Calculated properties

Calculations on LiInGeTe₄ (No. 7) with r2SCAN+rVV10 yield an energy of formation of -0.4 eV per atom. Calculations on Mg₂SnSb₂ (No. 164) with r2SCAN+rVV10 yield an energy of formation of -0.3 eV per atom. Calculations on Ba₂BiAs₂ (No. 71) with r2SCAN+rVV10 yield an energy of formation of -1.1 eV per atom. With r2SCAN, we obtain for YHgTlPb (No. 131) an energy of formation of -0.4 eV per atom. Calculations on LaYIO6Cl (P2/c) with r2SCAN yield an energy of formation of -2.2 eV per atom. Calculations on Li₅Mg₇Au₄ (No. 215) with r2SCAN yield an energy of formation of -0.5 eV per atom. Calculations on ErSc₃O₆ (No. 2) (no spin) with r2SCAN yield an energy of formation of -3.9 eV per atom. With r2SCAN+rVV10, we obtain for CoSn-type NiIn an energy of formation of -0.2 eV per atom. In the lab, it shows a formation enthalpy of -47.35 kJ/mol, or -0.2454 eV/atom (298.15 K, experimental value quoted from Schmid).